Computed values

crystal & symmetry & method & result & experiment \\
\hline
Rb$_{6}$SBr$_{4}$ & #167 & r2SCAN+rVV10 & crystal density 3.33 g cm⁻³; energy relative to competing phases 67 meV atom⁻¹; atomisation energy per atom 2.98 eV atom⁻¹ & - \\
RhSb$_{3}$ & #204 & r2SCAN+rVV10 & V/N 25.0 Å^3/atom & volume 24.59 Å³/atom (diffraction) \\